Computed values

Compound & Symmetry & observed & Functional & Mean atomic volume [Å³ per atom] \\
\hline
RhCuZn4 & Cmcm & - & r²SCAN & 13 \\
Ca5As2OS & #36 & - & r²SCAN & 23 \\
Mn4SnO8 & C2/m & - & r²SCAN+U & 12 \\
La3Ru2Ge4 & #12 & - & r²SCAN & 22 \\
TlIn2PuCl6 & P21/c & - & r²SCAN+U & 33 \\
RbNaTe5 & Cm & - & r²SCAN+rVV10 & 36 \\
Sr2BiPuO6 & #12 & - & r²SCAN & 16 \\
Mg4IrPtSn2 & P-6m2 & - & r²SCAN & 19 \\
La2Ni4AgSi3 & #115 & - & r²SCAN & 17 \\
Ag3TeSe2 & #12 & - & r²SCAN+rVV10 & 24 \\
yttrium vanadate (YVO4) & #63 & YVO4 (I41/amd): volume 13.28 Å³/atom (diffraction) & r²SCAN & 15 \\
Ca4In2Sn5 & #10 & - & r²SCAN & 27 \\
Sr2Pd3AlSn4 & #115 & - & r²SCAN & 23 \\
PdCu2Ag & #123 & - & r²SCAN & 14 \\
CaNi4Cu & #216 & - & r²SCAN & 13 \\
Rb2ZnSi3O8 & #1 & - & r²SCAN & 15 \\
Ba2GdNpO6 & #225 & - & r²SCAN+U & 17 \\
La2Pt8Sb & #38 & - & r²SCAN & 20 \\
Cs3ThPu2Se6 & C2/m & - & r²SCAN+rVV10 & 34 \\
Pa2C2S & #15 & - & r²SCAN & 17 \\
V2MnPd6 & #12 & - & r²SCAN & 15 \\
K3PuBr7 & #8 & - & r²SCAN+rVV10 & 35 \\
ScCoIn5 & #123 & - & r²SCAN & 21 \\
Ba2Ga3Al4Ge & #115 & - & r²SCAN & 23 \\